{"compound": "cesium monoxide (Cs2O)", "space_group": "R-3m, rhombohedral", "system": "(11-20) facet, 4.3 Å thick layer", "method": "HSE06@PBE", "calculated Eg (direct) [eV]": 1.957, "measured": "bulk Cs2O (R-3m): smallest direct gap = 2.2 eV (powder, 4.2 K, optical absorption)"}
{"compound": "CuAu-type PtNi", "system": "(110) facet, 15.4 Å thick layer", "method": "DFT-PBE", "work function [eV]": 5.3}
{"compound": "AlGa2P3", "space_group": "I-4m2, tetragonal", "system": "(100) facet, 7.7 Å thick layer", "method": "HSE06@PBE", "calculated bandgap energy [eV]": 2.0}
{"compound": "MoSeTe", "space_group": "R3m, rhombohedral", "system": "free-standing 2D crystal, 4-layer", "method": "DFT-r2SCAN", "remark": "doubtful", "work function [eV]": 5.6}
{"compound": "HfSSe", "system": "Vac_S^× center in a sheet, with +2.4% equibiaxial in-plane strain applied to a 36-atom cell", "method": "DFT-PBE", "remark": "doubtful: the moment doesn't fit the electron count, so bands are partly filled on this k-mesh", "total magnetic moment per cell [Bohr magnetons]": 0.772, "largest atomic spin magnetic moment [Bohr magnetons]": 0.060}
{"compound": "germanium-I", "system": "(111) facet, H-passivated thin film, t = 9.9 Å", "method": "DFT-PBEsol", "surface energy referenced to the bulk and molecular H2 [J/m2]": 0.310}
{"compound": "MoVS4", "space_group": "P-1, triclinic", "method": "rVV10", "calculated bandgap energy [eV]": 0.0}
{"compound": "fluorite-type platinum dialuminide", "system": "Si_Al center, 1 out of 16", "method": "PET-OMat-S (machine-learned potential)", "substitution energy E_sub [eV]": 0.5}
{"compound": "PtPdCs4C4", "space_group": "P-3m1, trigonal", "system": "Co_Pd center, 1 out of 4", "method": "DFT-HSE06", "remark": "doubtful: the cells may be in different spin or electronic states, so their differences needn't come from the stated change", "largest atomic spin magnetic moment [Bohr magnetons]": 1.921}
{"compound": "Sn2SSe", "space_group": "R-3m, rhombohedral", "system": "(11-20) facet, 4.1 Å thick layer", "method": "DFT-PBEsol", "surface energy per unit area [J/m2]": 0.2}
{"compound": "niobium(IV) carbide (NbC)", "system": "(001) slab, around 9 angstroms thick, outermost niobium swapped out for hafnium", "method": "DFT-PBEsol", "D(E) averaged from about 0.2 eV below to about 0.2 eV above EF [states/eV per atom]": 0.274}
{"compound": "Bi2Te2Se", "space_group": "R-3m, rhombohedral", "system": "free-standing 2D crystal, 1 layer thick", "method": "HSE06@PBE", "calculated bandgap energy [eV]": 1.4, "measured": "Bi2Te2Se (R-3m): band gap = 0.3 eV (n-type)"}
{"compound": "Bi4P4Te3S3", "space_group": "P2/m, monoclinic", "method": "DFT-PBEsol", "mass per unit volume [g cm⁻³]": 6.909, "mean nearest-neighbor separation [angstrom]": 2.559, "a [angstrom]": 6.393, "b lattice parameter [angstrom]": 4.126, "c-axis length [angstrom]": 13.43, "conventional unit-cell parameter β [°]": 102.5}
{"compound": "3R-MoSSe", "space_group": "R3m, rhombohedral", "method": "MACE-MPA-0 (machine-learned potential)", "remark": "doubtful: it includes the strain energy of another functional's geometry", "formation enthalpy [eV per atom]": -0.7}
{"compound": "CdZnS2", "space_group": "R3m", "system": "(11-20) surface, 8.0 Å film", "method": "DFT-PBE", "surface energy per unit area [J/m2]": 0.3}
{"compound": "CdZn2S3", "space_group": "Cmc21, orthorhombic", "method": "DFT-PBEsol", "Γ-point frequency of the computational cell's topmost phonon branch [cm⁻¹]": 330.3, "energy relative to the composition-weighted average of ZnS and CdS in their P63mc forms [meV atom⁻¹]": 2.933}